{"compound": "Ba2NiWO6", "space_group": "Fm-3m", "system": "start: r²SCAN", "lab value": "band gap = 3.2 eV (powder, UV-visible diffuse reflectance)", "method": "G₀W₀@r²SCAN", "band gap by G0W0 from r2SCAN [eV]": 4.01, "least direct gap within one spin by G0W0 from r2SCAN [eV]": 4.02, "splitting of the conduction edge between the spins by G0W0 from r2SCAN [eV]": 0.00, "splitting of the valence edge between the spins by G0W0 from r2SCAN [eV]": 0.00}
{"compound": "FeNbO₄", "space_group": "C2/m, #12", "system": "start: r²SCAN", "lab value": "FeNbO4 (phase not stated): optical gap = 2.05 eV (indirect, photoelectrolysis quantum efficiency)", "method": "G₀W₀@r²SCAN", "band gap by G0W0 from r2SCAN [eV]": 3.06, "least direct gap within one spin by G0W0 from r2SCAN [eV]": 3.18, "splitting of the conduction edge between the spins by G0W0 from r2SCAN [eV]": 0.00, "splitting of the valence edge between the spins by G0W0 from r2SCAN [eV]": 0.00}
{"compound": "Ni₃O(OH)₄", "space_group": "P-3m1, #164", "system": "start: r²SCAN", "method": "G₀W₀@r²SCAN", "band gap by G0W0 from r2SCAN [eV]": 4.24, "least direct gap within one spin by G0W0 from r2SCAN [eV]": 4.30, "splitting of the conduction edge between the spins by G0W0 from r2SCAN [eV]": 0.00, "splitting of the valence edge between the spins by G0W0 from r2SCAN [eV]": 0.00}